Calculated properties

F2HLi (R-3m, no. 166); GGA-PBEsol (remark: without LO-TO splitting); top optical phonon 1773 cm-1
Cr3Si-type PtV3; PET-OMAD-S (machine-learned potential) (remark: without LO-TO splitting); top optical phonon 297 cm-1
Ag2GaIn (P4/mmm, no. 123); SevenNet-0 (machine-learned potential) (remark: doubtful: it relaxed to a cell whose proportions differ from the given one's by over 8%; without LO-TO splitting); top optical phonon 119 cm-1
InAlP2 (P3m1); PET-OMAD-S (machine-learned potential) (remark: without LO-TO splitting); top optical phonon 405 cm-1
Na2O (Fm-3m), at 7.5 GPa; PET-OMAD-S (machine-learned potential) (remark: without LO-TO splitting); top optical phonon 351 cm-1
rocksalt OSr, (111) plane strained biaxially by -0.5%; GGA-PBEsol (remark: without LO-TO splitting); top optical phonon 210 cm-1; vs experiment: unstrained OSr (Fm-3m): highest zone-centre phonon = 224 cm⁻¹
rocksalt BrTl (Fm-3m, no. 225); GGA-PBE (remark: without LO-TO splitting); top optical phonon 46 cm-1; vs experiment: BrTl (Pm-3m): zone-centre TO phonon = 43 cm⁻¹ (infrared reflectivity oscillator fit)
tetragonal BaO2, under biaxial strain of +2.4% in the (001) plane, other dimensions fixed; r²SCAN (remark: without LO-TO splitting); top optical phonon 907 cm-1; vs experiment: unstrained BaO2 (I4/mmm): highest zone-centre phonon = 843 cm⁻¹ (powder, Raman)
CaF3K (Pm-3m, no. 221); MACE-MPA-0+D3(BJ) (machine-learned potential) (remark: without LO-TO splitting); top optical phonon 408 cm-1
rocksalt HfN, uniaxial [001] strain of +2%; GGA-PBEsol (remark: without LO-TO splitting); top optical phonon 510 cm-1
rock-salt SnSb (Fm-3m); GGA-PBEsol (remark: without LO-TO splitting); top optical phonon 87 cm-1
Al2CNNb4 (P-3m1, no. 164); GGA-PBEsol (remark: without LO-TO splitting); top optical phonon 660 cm-1
Al2RhRu (P4/mmm, no. 123); GGA-PBE (remark: without LO-TO splitting); top optical phonon 339 cm-1
rocksalt LaS (Fm-3m, no. 225); GGA-PBE (remark: without LO-TO splitting); top optical phonon 251 cm-1
zinc-blende AlAs (F-43m); PET-OMAD-S (machine-learned potential) (remark: without LO-TO splitting); top optical phonon 350 cm-1; vs experiment: highest zone-centre phonon = 363 cm⁻¹ (zinc blende, Raman)
rutile SnO2 (P42/mnm), at 1.5 GPa; PET-OMAD-S (machine-learned potential) (remark: without LO-TO splitting); top optical phonon 734 cm-1; vs experiment: SnO2 (rutile (cassiterite), P42/mnm) at ambient pressure: highest zone-centre phonon = 773 cm⁻¹ (Raman)
AlRuTiW (F-43m, no. 216); r²SCAN (remark: without LO-TO splitting); top optical phonon 327 cm-1
NbTaVC2 (R3m); PET-OMAD-S (machine-learned potential) (remark: without LO-TO splitting); top optical phonon 681 cm-1
As2BGa (R3m, no. 160); GGA-PBEsol (remark: without LO-TO splitting); top optical phonon 639 cm-1
TaTi2W (Fm-3m, no. 225); PET-MAD-S 1.6 (machine-learned potential) (remark: without LO-TO splitting); top optical phonon 234 cm-1
γ-AlTi, (001) plane strained biaxially by +3%; EAM (force field) (remark: without LO-TO splitting); top optical phonon 403 cm-1
CNNbTi (P3m1, no. 156); r²SCAN (remark: without LO-TO splitting); top optical phonon 682 cm-1
Ba2CuO2Cl (R-3m), +1.5% uniaxial strain along [0001]; AM05 (remark: without LO-TO splitting); top optical phonon 636 cm-1
3C-SiC (F-43m), at 5 GPa; GGA-PBEsol (remark: without LO-TO splitting); top optical phonon 808 cm-1; vs experiment: SiC (3C (zinc blende), F-43m) at ambient pressure: highest zone-centre phonon = 797.5 cm⁻¹ (292 K, FTIR reflectance)
2H-AgCoO2 (P63/mmc); GGA-PBEsol (remark: without LO-TO splitting); top optical phonon 647 cm-1
vacancy-ordered double perovskite Cl6Cs2Pt; GGA-PBEsol (remark: without LO-TO splitting); top optical phonon 332 cm-1; vs experiment: highest zone-centre phonon = 338.9 cm⁻¹ (low-temperature Raman)
Mg3NF3 (Pm-3m), +1.2% biaxial strain in the (111) plane; PET-OMAD-S (machine-learned potential) (remark: without LO-TO splitting); top optical phonon 579 cm-1
zinc-blende GaAs (F-43m), -1.2% uniaxial strain along [110]; GGA-PBEsol (remark: without LO-TO splitting); top optical phonon 271 cm-1; vs experiment: unstrained GaAs (F-43m): highest zone-centre phonon = 268.2 cm⁻¹ (far-infrared ellipsometry)
Ga2LiSn (Fm-3m, no. 225); PET-OMat-S (machine-learned potential) (remark: without LO-TO splitting); top optical phonon 176 cm-1
RuSe2 (Pa-3, no. 205), under 6 GPa; GGA-PBEsol (remark: without LO-TO splitting); top optical phonon 302 cm-1
AlC2W (P-6m2, no. 187); PET-OMat-S (machine-learned potential) (remark: without LO-TO splitting); top optical phonon 694 cm-1
BaMg4 (I4/mmm); MACE-MPA-0 (machine-learned potential) (remark: without LO-TO splitting); top optical phonon 214 cm-1